Computed values

Ag2CuAlSe4 (No. 82), magnesium substituting for copper, 1 in 4
functional: EV93
density of states within about 0.4 eV of the Fermi level: 0.587 states/eV per atom

Mn2Ti3O8 (C2/m)
functional: DFT (PBEsol)
remark: not the ground state
magnetic moment: 0.8 μB/atom

Mg3RhCu2(10-10) surface (No. 164), 15.2 Å film
functional: PET-OMAD-S (machine-learned potential)
surface energy: 1.3 J/m2

Ti5Au2Al (I4/mmm), (100) surface, 6.0 Å film
functional: DFT (PBEsol)
work function: 4.1 eV

Ca2Ag4Al5 (No. 69), neutral calcium interstitial, 33-atom cell
functional: r2SCAN meta-GGA
largest shift of a host atom: 0.814 Å

Sr5Sn3 (No. 69), neutral strontium vacancy (5-fold site), 32-atom cell, Sn-rich
functional: r²SCAN+D3(BJ)
formation energy: 1.4 eV

Mn2Fe3Al3 (Immm)
functional: DFT (PBEsol)
bulk modulus: 219 GPa

Hf2Au8Zn (Immm), (001) surface, 6.3 Å film
functional: mBEEF
remark: doubtful
work function: 4.6 eV

ordered IrAsTe0.25Se0.75 (No. 146)
functional: HSE06 hybrid DFT
calculated band gap: 1.9 eV

CoTeO3(100) surface (No. 62), 12.0 Å film
functional: DFT (PBEsol)
remark: not the ground state
ionization potential: 5.3 eV

CdO (Pm-3n)
functional: DFT (PBEsol)
volume: 20 Å³/atom
observed: CdO (Fm-3m): volume = 12.95 Å³/atom (diffraction)

Na2MnP2O7 (P-1), Ag substituting for Na (5-fold site), 1 in 8
functional: DFT (PBEsol)
net spin moment of the cell: 20 μB
largest spin moment on one atom: 4.311 μB